Calculated properties

Compound	Symmetry	System	Method	Remark	Result	experiment
gallium sesquioxide	Pnma	+1.5% uniaxial strain along [100]	rev-vdW-DF2	-	mean atomic volume 11.7 Å³ per atom	unstrained Ga2O3 (C2/m): volume = 10.44 Å³/atom (273 K, diffraction)
GdCoGa2	Cmmm	-	DFT-PBEsol	-	lattice parameter along the a axis 4.060 Å; b lattice parameter 17.56 Å; lattice parameter c 3.944 Å; volumetric mass density 8.402 g/cm³; mean nearest-neighbour distance 2.541 Å	-
BaRh3Sn2	P6/mmm	-2% biaxial strain in the (11-20) plane	DFT (r2SCAN)	-	lattice parameter along the a axis 6.014 Å; lattice parameter c 3.884 Å; volumetric mass density 9.154 g/cm³; mean nearest-neighbour distance 2.746 Å; min. Ba–1NN distance 3.433 Å; first-shell Ba bond distance (max.) 3.884 Å	-
Pt1 Ru1	P4/mmm	+2.25% shear strain between [001] and [100]	PET-OMAD-S (machine-learned potential)	-	lowest zone-centre optic mode frequency (negative when imaginary) 157.8 cm⁻¹	-
TaW7	I4/mmm	-	PET-MAD-S 1.6 (machine-learned potential)	without LO-TO splitting	ω_max(Γ) 191 cm⁻¹	-
Au1 In1 Ni2 Sb1	P3m1	-	DFT-PBEsol	-	elastic constant C33 205.8 GPa; elastic constant C44 46.22 GPa; Poisson's ratio (Voigt–Reuss–Hill average) 0.346; longitudinal sound speed in the polycrystalline material 4.181 km s⁻¹; transverse wave speed cT in a polycrystalline solid 2.027 km s⁻¹; θD^el 265.4 K	-
TaMoCo4Al2	P4/mmm	-1.5% biaxial strain in the (001) plane	DFT (r2SCAN)	-	net spin moment 0.62 μ_B/atom	-
S1 Se3 Zr2	Pm	-	rev-vdW-DF2	-	E_form -1.45 eV/atom	-
wurtzite cadmium(II) selenide	-	+6.75% shear strain between [0001] and [11-20]	DFT (r2SCAN)	-	direction-averaged hole mass mh (harmonic mean) 0.275 m₀; energy difference ΔE with respect to the unstrained lattice 5.262 meV per atom; σ_shear 0.865 GPa	unstrained CdSe (P63mc): hole mass = 0.6 m_e
Mg2 N3 P1	Cmc21	+2.4% uniaxial strain along [010]	mTASK	-	computed minimum direct band gap 6.476 eV	-
Fe1 Li1 O6 Sn2	R3	spins 120° spiral	hybrid DFT (HSE06)	-	net spin moment 0.00 μ_B/atom	-
Bi2Ir2O7	Fd-3m	+0.75% biaxial strain in the (111) plane	DFT-PBEsol	-	mean atomic volume 12.6 Å³ per atom	-
Nb2 Pt1 S8 Ti1	P3m1	-	rev-vdW-DF2	-	mean density of states in a window of roughly ±0.4 eV centred on EF 0.383 states/eV per atom	-
Cd5 Hf1 Sc4	P4/mmm	-	DFT (r2SCAN)	-	elastic constant C33 95.60 GPa; elastic constant C44 66.71 GPa; Poisson's ratio (Voigt–Reuss–Hill average) 0.303; longitudinal sound speed in the polycrystalline material 4.233 km s⁻¹; transverse wave speed cT in a polycrystalline solid 2.251 km s⁻¹; θD^el 268.8 K	-
Cd3 Ga2 Sr1	P6/mmm	-	DFT (r2SCAN)	-	mean atomic volume 23.7 Å³ per atom	-
silver tetrathioarsenate	Pmn21	+1% biaxial strain in the (100) plane	hybrid DFT (HSE06)	-	mean atomic volume 23.2 Å³ per atom	unstrained Ag3AsS4 (Pmn21): volume = 22.33 Å³/atom (diffraction)